formula & symmetry & theory & shear modulus of elasticity [GPa] & Young's modulus E [GPa] & experiment \\
\hline
Sr$_3$Ca$_2$As$_2$Te$_2$ & R$\bar{3}$m, no. 166 & r2SCAN+rVV10 & 23 & 58 & - \\
CsC$_6$ & R$\bar{3}$m, no. 166 & r2SCAN+rVV10 & 74 & 184 & - \\
ordered BeGe$_{0.5}$Si$_{0.5}$P$_2$ & I$\bar{4}$, no. 82 & r2SCAN+rVV10 & 74 & 176 & - \\
Ru2TaIn & Fm-3m & r2SCAN meta-GGA & 124 & 317 & - \\
CuCrO$_4$ & P$\bar{1}$, no. 2 & r2SCAN+U+rVV10 & 30 & 74 & - \\
Sr5La2Pd17 & Cmm2 & r2SCAN meta-GGA & 32 & 87 & - \\
HfTaC$_2$ & P6$_3$/mmc, no. 194 & r2SCAN meta-GGA & 145 & 374 & HfTaC2 (alloy, Fm-3m): Young's modulus = 523.8 GPa \\
ordered BaHf$_{0.5}$Zr$_{0.5}$N$_2$ & I$\bar{4}$, no. 82 & r2SCAN meta-GGA & 31 & 83 & - \\